PBEsol gives Zr₂TiVN₄ (#156) a B0 of 278 GPa.

HSE06 predicts that GeBi₂Te₄ (#166) (under 1.5 GPa) has a theoretical smallest direct gap of 0.891 eV. Experiment gives GeBi2Te4 (R-3m) at ambient pressure a band gap of 0.2 eV (0 K).

r2SCAN+D3(BJ) gives γ-YPS an average high-frequency dielectric constant of 3.088 and a n_avg (long-wavelength limit, mean over directions) of 1.757. As measured, Y2Si2O7 (phase not stated) has a refractive index of 1.731 (at 589 nm, least principal value).

HSE06+D3(BJ) gives Pt₃S₂Se₄ (#164) (remark: doubtful: it relaxed to a cell whose proportions differ from the given one's by over 8%; without LO-TO splitting) a highest phonon wavenumber at q = 0 (without LO–TO splitting) of 347 cm^-1.

r2SCAN+D3(BJ)-ATM predicts that dilithium oxide (Li₂O) (#136) (under biaxial strain of -2.4% in the (110) plane) (remark: without LO-TO splitting) has a highest phonon wavenumber at q = 0 (without LO–TO splitting) of 769 cm^-1. When unstrained Li2O (antifluorite, Fm-3m) is measured, the highest zone-centre phonon is 520 cm⁻¹ (powder, Raman spectroscopy).

SevenNet-0 (machine-learned potential) predicts that ZnCdO₂ (#123) has a ΔE_mix vs. Fm3̄m ZnO and Fm3̄m CdO of 92.02 meV per atom.

PET-OMAD-S (machine-learned potential) predicts that Pt₂AgAu₅ (#139) has a V/N of 16.3 Å³/atom.

LDA gives Ta₃Sb (#221) (remark: doubtful) a N(E) within ~0.2 eV of EF of 0.313 states/eV per atom and a mean Fermi speed of 3.951 10⁵ m/s.

LDA predicts that InGaSe₂I₂ (#8) (under biaxial strain of +0.75% in the (010) plane) has a V/N of 31.5 Å³/atom.

HSE06 gives Na₂HgSiS₄ (#121) (-4.5% [110] uniaxial strain, lateral dimensions fixed) a theoretical smallest direct gap of 2.846 eV, an elastic strain energy of 12.66 meV per atom and a uniaxial stress (tension positive) of -3.784 GPa.

PET-MAD-S 1.6 (machine-learned potential) predicts that Ru3GeSi2 (P4/mmm) has a formation energy per atom of -0.51 eV/atom.

rVV10 gives silicon ditelluride (SiTe₂) (#72) a V/N of 34.6 Å³/atom.

r²SCAN gives In₂Al₂NAs₃ (#156) (constrained to the In₂Al₂NP₃ lattice) a frequency of the lowest Γ-point optical mode (negative values denote imaginary frequencies) of 36.16 cm^-1.

PET-OMat-S (machine-learned potential) predicts that B7N6As (R3m) has a frequency of the lowest Γ-point optical mode (negative values denote imaginary frequencies) of 79.83 cm^-1.

HLE17 predicts that AgCNS (#160) (+1.5% [11̄00] uniaxial strain) has a theoretical electronic band gap of 3.75 eV. Experiment gives AgCNS (C2/c) a band gap of 3.4 eV (powder, nanostructure, diffuse reflectance).

r2SCAN+D3(BJ) gives HfSSe (#156) (under biaxial strain of -1.5% in the (0001) plane) a lattice strain Δd/d0 of the (0001) planes of 0.638 %.